Computed values

Q: What does hybrid DFT (HSE06) give for MgZn2O3 in P-3m1?
A: The theoretical energy band gap is 3.60 eV.
Experimentally, MgZn2O3 (alloy, P63mc) has a band gap of 3.99 eV (film, optical transmission).

Q: What does MACE-MPA-0 (machine-learned potential) give for Ge3 Ni4 Sn5 in P-43m, cubic?
A: The transverse wave speed cT in a polycrystalline solid is 1.927 km/s and the θD^el is 241.8 K.

Q: What does DFT (PBEsol) give for Bi1 I6 Li2 Na1 in R3, rhombohedral (+1.5% (0001) biaxial strain)?
A: The mean atomic volume is 34.9 Å³/atom.

Q: What does DFT (r2SCAN) give for Cd3 O4 Zn1 in P-43m, cubic?
A: The mean atomic volume is 15.0 Å³/atom.

Q: What does DFT (r2SCAN) give for Ag1 Pd4 Y1 in F-43m, cubic?
A: The room-temperature resistivity is 29.4 μΩ cm.

Task: estimate the SevenNet-l3i5 (machine-learned potential) result for Cs1 I4 K2 Na1 in P2/m, monoclinic.
Answer: arithmetic mean of the Voigt and Reuss shear moduli 3.36 GPa, Young's modulus E in the Hill approximation 9.09 GPa, νH 0.352, polycrystalline P-wave velocity 2.124 km/s, transverse wave speed cT in a polycrystalline solid 1.015 km/s and θD^el 94.05 K

Q: What does RS-DDH give for ilmenite CdSnO3 in R-3 (+2.4% biaxial strain in the (10-10) plane, other dimensions held)?
A: The theoretical Eg (direct) is 3.051 eV.
Measurements on unstrained CdSnO3 (ilmenite, R-3) find a band gap of 3.07 eV.

Q: What does vdW-DF-C09 give for Au1 Ba1 Ge3 in I4mm, tetragonal?
A: The ΔEf is -0.56 eV per atom.

Q: What does PET-OMat-S (machine-learned potential) give for Lu2Ni2GeSi in P-6m2?
A: The bulk elastic modulus is 105 GPa.

Task: estimate the GW (G0W0@HSE06) result for MgAgAs-type TiPtGe (pressure: 12 GPa).
Answer: theoretical Eg (direct) 2.538 eV

Task: estimate the PBEsol+SOC result for Hf1 Mg1 Pt1 Zn1 in F-43m, cubic (pressure: 15 GPa).
Answer: mean atomic volume 15.1 Å³/atom

Task: estimate the DFT (LDA) result for CdZnSeTe in P3m1 (remark: doubtful: it includes the strain energy of another functional's geometry).
Answer: ΔEf -0.42 eV per atom

Task: estimate the hybrid DFT (HSE06) result for Na2LaBiS4 in P2/m.
Answer: ΔEf -1.40 eV per atom

Task: estimate the DFT (r2SCAN) result for C1 In1 Ta1 Ti1 in P-6m2, hexagonal (same cell size and shape as TiVInC).
Answer: phonon-induced electrical resistivity parallel to the basal plane at room temperature 19.19 μΩ cm, phonon resistivity ρph parallel to c at room temperature 40.38 μΩ cm, electron-phonon coupling parameter 0.281 and electronic mean free path at room temperature 11.06 nm

Q: What does DFT (PBEsol) give for Zr6AuGa in Pm-3 (remark: without LO-TO splitting)?
A: The highest optical phonon frequency at Γ is 250 cm^-1.

Q: What does MS0 give for Cd1 I6 Pb2 in C2/m, monoclinic?
A: The directionally averaged hole effective mass (harmonic mean) is 0.797 m0.